First-principles data

We ran r2SCAN+D3(BJ) on C<sub>28</sub>H<sub>22</sub>O<sub>2</sub>S<sub>4</sub> (space group P2<sub>1</sub>/c) (at a pressure of 4 GPa) and found that its a is 10.03 Å, its b-axis lattice constant is 5.076 Å, its lattice constant c is 19.88 Å, its crystallographic density D<sub>x</sub> is 1.737 g/cm^3, its average nearest-neighbor distance is 1.188 Å and its d<sub>min</sub>(C–first shell) is 1.075 Å. As measured, C28H22O2S4 (P21/c) has a = 10.771, b = 5.514, c = 20.877 Å (single crystal, 293 K, single-crystal X-ray diffraction, on the paper's own axes).